First-principles data

Compound & Space group & Functional & Result & lab value \\
\hline
Ti2CoAl3 & P4/mmm, #123 & r²SCAN & incompressibility 133 GPa & - \\
Tl2OsO6 & P4_2/mnm, #136 & PBE0 & average volume per atom 13.2 Å³ per atom & - \\
TlB3O5 & C2/c, #15 & r²SCAN & average volume per atom 10.9 Å³ per atom & TlB3O5 (P212121): volume = 12.18 Å³/atom (diffraction) \\
Ca4GdCdTh3Br23 & Pm, #6 & r2SCAN+rVV10 & average volume per atom 28.9 Å³ per atom & - \\